Calculated properties

HSE06@PBE gives defect chalcopyrite zinc indium telluride (P = 3 GPa) a calculated energy band gap of 1.41 eV. Experimentally, ZnIn2Te4 (I-4) at ambient pressure has a band gap of 1.4 eV (roughly, a direct gap, at an unstated temperature, by optical absorption).